Simulation summary

At the HSE06 level, Br1 H1 O1 Sr1 [P63mc] (remark: without LO-TO splitting) shows a top optical phonon of 3798 cm-1.
According to r²SCAN, K2HfF4BrCl [Cm] (at 3 GPa) has a lattice constant a of 11.79 Å, a lattice constant b of 6.013 Å, a lattice constant c of 4.845 Å, a density of 4.343 g/cm³, a mean distance to the nearest neighbour of 2.260 Å and a shortest distance from K to its first shell of neighbours of 2.661 Å.
According to HSE06, L12 LaSn3 (remark: doubtful) has a density of states within about 0.2 eV of the Fermi level of 0.489 states/eV per atom.
According to r2SCAN+SOC, Ga2 Ge1 Sn1 Sr3 [Imm2] has a volume of 29 Å³/atom.
At the WC level, Pb1 Sn1 [P4/mmm] shows a calculated band gap of 0.0 eV.
At the LAK level, N2 Ta1 W1 [Pmn21] (remark: doubtful: it includes the strain energy of another functional's geometry) shows an energy of formation of -0.4 eV/atom.
At the revPBE0 level, Hf2 O7 Pb3 [I4/mmm] shows a volume of 15 Å³/atom.
According to SevenNet-0 (machine-learned potential), Al1 As3 Ga7 N5 [P3m1] ((0001) plane strained biaxially by -1.5%) (remark: without LO-TO splitting) has a top optical phonon of 465 cm-1.
According to HISS, post-perovskite MgSiO3 has a volume of 8 Å³/atom. As measured, MgSiO3 (Pbca) has a volume of 10.39 Å³/atom (diffraction).
At the r2SCAN+D3(BJ)-ATM level, C6 K2 Ru1 Ti1 [Fm-3m] shows a density of states within about 0.2 eV of the Fermi level of 0.457 states/eV per atom.
At the r²SCAN level, PdNi2Zn3 [P4/mmm] shows a density of states within about 0.4 eV of the Fermi level of 0.350 states/eV per atom.
According to PBEsol+DMFT, Cr5 Mo1 [C2/m] has a largest lasting moment of a d shell in the paramagnet of 0.163 μB, a largest instantaneous moment of a d shell of 1.968 μB and a mass enhancement of the quasiparticles of 1.236.
At the PBEsol level, ilmenite-type MnNiO3 [R-3] (remark: without LO-TO splitting) shows a top optical phonon of 638 cm-1.
According to PBEsol, C2 K1 O2 [C2/m] (remark: doubtful) has a hole mass (harmonic mean over directions) of 4.163 m_e.
At the r2SCAN+rVV10 level, Al3 Mg2 Rh1 [P63/mmc] shows a density of states within about 0.4 eV of the Fermi level of 0.360 states/eV per atom.
According to MACE-MPA-0 (machine-learned potential), Ag1 Bi1 Mg1 [C2/m] has a volume of 25 Å³/atom.